compound & symmetry & system & method & remark & result & expt. \\
\hline
TiIrCoGe & #119 & +2% [001] uniaxial strain & LDA & - & E(ε) − E(0) 4.175 meV/atom; axial stress under uniaxial loading (tensile positive) 5.261 GPa & - \\
ScTe & #187 & - & RPA@r2SCAN & - & energy relative to the NiAs-type phase 54.90 meV/atom & - \\
CsRbTe$_2$ & #26 & under biaxial strain of -1% in the (001) plane & PET-OMat-S+D3(BJ) (machine-learned potential) & - & frequency of the lowest Γ-point optical mode (negative values denote imaginary frequencies) 29.09 1/cm & - \\
BaScHg$_2$Al$_2$ & #164 & - & HSE06 & - & bulk elastic modulus 55 GPa & - \\
Mg$_2$HgZn$_2$Te$_5$ & #160 & sheared by +6.75% between the [0001] and [11$\bar{2}$0] axes & HSE06 & - & calculated energy gap 1.4 eV & - \\
Sc4HfCd & P4/mmm & - & PET-OMat-S (machine-learned potential) & - & frequency of the lowest Γ-point optical mode (negative values denote imaginary frequencies) 56.81 1/cm & - \\
MoSbF$_6$ & #148 & - & PBEsol+U & without LO-TO splitting & highest Γ-point phonon frequency 516 1/cm & - \\
La$_2$SbSe & #12 & - & r2SCAN+SOC & - & average DOS within approximately ±0.4 eV of the Fermi level 0.450 states/eV per atom & - \\
PtS & P42/mmc & -0.8% biaxial strain in the (110) plane & PBEsol & - & average volume per atom 18 A^3/atom & unstrained PtS (P42/mmc): volume = 18.36 Å³/atom (diffraction) \\
BaCaZn$_2$Pb$_2$ & #164 & - & AM05 & - & formation enthalpy -0.4 eV/atom & - \\
KLaTe$_2$ & #166 & - & PBEsol & without LO-TO splitting & highest Γ-point phonon frequency 146 1/cm & - \\
Ca$_2$Y$_2$AgAuSe$_2$Te$_4$ & #38 & constrained to the Sr$_2$Y$_2$AgAuSe$_2$Te$_4$ lattice & HSE06 & - & calculated energy gap 1.6 eV & - \\
PbSn4SeTe4 & I4/mmm & - & r2SCAN & - & formation enthalpy -0.3 eV/atom & - \\
Zn$_4$SeS$_2$Te & #25 & - & HSE06 & - & calculated energy gap 2.3 eV & - \\
ordered Pd2In0.5Ga0.5Al2 & C2/m & -1% strain applied along the [001] axis & r2SCAN & - & average volume per atom 17 A^3/atom & - \\
Sc$_3$FeO & #221 & under biaxial strain of -1% in the (111) plane & r2SCAN & without LO-TO splitting & highest Γ-point phonon frequency 471 1/cm & - \\